Calculated properties

compound	space group	theory	atomic volume [Å^3/atom]	observed
KIBrF	R3m, #160	r²SCAN+rVV10	32	-
IrPdBi6	R-3	r²SCAN+rVV10	27	-
TiMo5Al2	P-4m2	DFT-r2SCAN	15	-
MnRh4Al3	Pmmm	DFT-r2SCAN	13	-
langasite-type BNGS	-	DFT-r2SCAN	14	-
C9H16Cl2NO8Pr	P-1	r²SCAN+rVV10	10	-
LaRh2Pt	R-3m, #166	DFT-r2SCAN	18	-
K2IrF6 (potassium hexafluoroiridate(IV))	P-3m1, #164	DFT-r2SCAN	15	volume = 15.00 Å³/atom (diffraction)
K2ZrH6	Ama2, #40	DFT-r2SCAN	13	-
Rb3K3PuBr8	R-3m	r²SCAN+rVV10	39	-
BiCuF5	C2/c, #15	DFT-r2SCAN	15	-
Ba5Al2Si7	C2/m	DFT-r2SCAN	28	-
Rb3CePa2Te6	C2/m, #12	r²SCAN+rVV10	38	-
CoSe (cobalt(II) selenide)	Pmmn, #59	r²SCAN+rVV10	19	CoSe (P63/mmc): volume = 15.12 Å³/atom (diffraction)
Ba2CaInTe5	Cmc21	r²SCAN+rVV10	36	-
Ta4WC5	R-3m, #166	DFT-r2SCAN	11	-